Calculated properties

Compound; Symmetry; System; experimental value; Theory; Remark; Result
wurtzite MgTe(10-10) surface; -; film 15.8 angstroms in thickness; -; GGA-PBEsol; -; "mean distance to the nearest neighbour 2.750 Å; distance between the film's outermost nuclei 13.68 Å; shortest distance between two atoms 2.666 Å"
HgZnO2; P3m1; -; -; GGA-PBEsol; -; "lattice constant a 3.325 Å; lattice constant c 5.921 Å; density 8.730 g/cm³; mean distance to the nearest neighbour 2.007 Å; shortest distance between two atoms 1.908 Å"
SnAl3; I4/mmm; neutral aluminum vacancy (site 2 of 2), 32-site supercell; -; LAK; doubtful; density of states within about 0.4 eV of the Fermi level 0.451 states/eV per atom
TiZrS4; P-3m1; niobium dopant on a zirconium site, 1 of 4 replaced; -; optB88-vdW; doubtful: it includes the strain energy of another functional's geometry; substitution energy 1.67 eV
V3Ga3N8; Pm; silicon dopant on a nitrogen site (site 3 of 8), 1 of 16 replaced; -; LDA; -; "net spin moment of the cell 3 μB; largest spin moment on one atom 1.101 μB"
PtSSe; P21/m; sheet, 1 layer; -; r²SCAN; -; ionization potential 6.17 eV
α-MgCl2; R-3m; sheet, 3 layers; -; PBEsol+D3; -; electron affinity 2.66 eV
YNi2Pt3; Cmmm; -; -; PET-OMat-S (machine-learned potential); -; energy of formation -0.63 eV per atom
Bi2Sb2Se3Te3; -; neutral tellurium-on-selenium antisite defect (next to 3 Bi and 3 Sb) in a sheet, 20-site supercell; -; revTPSS; doubtful; ionization potential 5.74 eV
beta-MnO2(100) surface; -; film 6.7 angstroms in thickness; -; GGA-PBE; not the ground state; "density of states within about 0.2 eV of the Fermi level 0.330 states/eV per atom; largest spin moment on one atom 2.534 μB"
CuFeCl4; C2/m; sheet, 1 layer; -; rev-vdW-DF2; -; "density of states within about 0.2 eV of the Fermi level 0.603 states/eV per atom; spin polarisation near the Fermi level -94.92 %; largest spin moment on one atom 3.668 μB"
ZrHfN2; P-6m2; neutral nitrogen vacancy, 36-site supercell, all Δμ = 0 relative to the elemental phases; -; GGA-PBE; -; defect formation energy 3.30 eV
NbN; I41md; (110) surface, 6.2 Å film; -; PET-OMat-S (machine-learned potential); -; surface energy 2.56 J/m²
2H-SiC; P63mc; (10-10) surface, 8.0 Å film, hydrogen-capped; -; HSE06@PBE; -; electron affinity 1.62 eV
sphalerite-type CdSe; -; -; CdSe (P63mc): volume 28.05 Å³/atom (diffraction); r²SCAN; -; volume 29.0 Å³ per atom
VF3; R-3c; -; -; r²SCAN; doubtful: the gap is so narrow that the bands may be crossed or inverted; theoretical band gap 0.09 eV
SnPbSSe(11-20) surface; R3m; film 8.5 angstroms in thickness; -; GGA-PBE; -; electron affinity 3.48 eV
Hf2TeSeS2; -; two-dimensional crystal; -; HSEsol; -; electron affinity 4.87 eV
CoF3; R-3c; -; a = 5.07, c = 13.3 Å (D0_12), density 3.88 g/cm³ (hexagonal); GGA-PBE; not the ground state; "lattice constant a 5.103 Å; lattice constant c 13.14 Å; density 3.897 g/cm³; mean distance to the nearest neighbour 1.908 Å; shortest distance between two atoms 1.908 Å"
LaNaS2(110) surface; I41/amd; film 8.1 angstroms in thickness; -; GGA-PBE; -; electron affinity 2.10 eV
HgCdTe2(11-20) surface; R3m; film 4.6 angstroms in thickness; -; GGA-PBEsol; -; ionization potential 5.18 eV
3R-MoS2; R3m; two-dimensional crystal, 5-layer stack; MoS2 (P63/mmc): electron affinity 4 eV; HSE06@PBE; doubtful; electron affinity 4.16 eV
LiNbO3; -; (0001) film, about 9 Å thick, with H for the outermost Li; -; LDA; -; theoretical band gap 3.40 eV
antifluorite Na2Se(110) surface; -; film 14.5 angstroms in thickness; -; MS2; -; ionization potential 4.73 eV
O3-CrNaO2; R-3m; neutral chromium vacancy, 28-site supercell, all Δμ = 0 relative to the elemental phases; -; GGA-PBEsol; not the ground state; defect formation energy 2.62 eV
rock-salt PbSe; Fm-3m; (001) surface, 15.4 Å film; -; WC; -; ionization potential 4.42 eV
Ba2SrSi6; P-3m1; -; -; LDA; -; density of states within about 0.2 eV of the Fermi level 0.306 states/eV per atom
VGaC2(10-10) surface; P63mc; film 11.4 angstroms in thickness; -; optB88-vdW; -; electron affinity 3.90 eV
Re2Ni4GaAl; C2/m; (100) surface, 7.1 Å film; -; r²SCAN; -; work function 4.71 eV
Ni2Co5Fe7; Cmmm; -; -; GGA-PBEsol; -; "density of states within about 0.4 eV of the Fermi level 0.933 states/eV per atom; spin polarisation near the Fermi level -67.50 %; largest spin moment on one atom 2.830 μB"
K2BiSbTe4; C2/m; -; -; SevenNet-l3i5 (machine-learned potential); -; energy of formation -0.60 eV per atom
Cd4PbS5; C2/m; -; -; r²SCAN; -; theoretical band gap 1.00 eV